According to evGW@r2SCAN, Pt4Ge4Te3S in R3 has a theoretical bandgap of 0.6 eV. According to DFT (PBEsol), La2SeO5 in Aem2 (at 4 GPa) has a theoretical bandgap of 3.2 eV. According to hybrid DFT (HSE06), TiGaSi in Cmcm, #63 (at 3 GPa) has a theoretical bandgap of 0.0 eV. At the DFT (LDA) level, CrSn2 in P6222 (remark: not the ground state) shows a theoretical bandgap of 0.0 eV. At the DFT (r2SCAN) level, PdSn in P6₃/mmc, #194 shows a theoretical bandgap of 0.0 eV. Experiment gives PdSn (B31, Pnma) a band gap of 0 eV (a metal, no gap). According to HISS, Ga5PAs3Sb in R3m (+1.5% uniaxial strain along [11-20]) has a theoretical bandgap of 0.8 eV. According to CAM-B3LYP, B₇N₅P₂ in I4̄m2, #119 (at 10 GPa) (remark: doubtful: the k-mesh, or the interpolation on it, may be too coarse) has a theoretical bandgap of 6.9 eV. At the hybrid DFT (HSE06) level, Ca₂Ga₄Se₇S in Pm, #6 shows a theoretical bandgap of 2.8 eV. According to GW (G0W0@HSE06), zinc blende aluminum arsenide in F4̄3m, #216 (+1.5% (110) biaxial strain) has a theoretical bandgap of 2.2 eV. Experimentally, unstrained AlAs (F-43m) has a band gap of 2.16 eV. According to DD-r2SCANH, CsIF in I4/mmm (on the lattice of CsBrF) has a theoretical bandgap of 4.7 eV. According to hybrid DFT (HSE06), Cs₅AuO₂S in P4/mmm, #123 has a theoretical bandgap of 2.3 eV. At the DFT (PBEsol) level, A15 V₃Rh shows a theoretical bandgap of 0.0 eV. Experiment gives it a band gap of 0 eV (A15, a metal, no gap).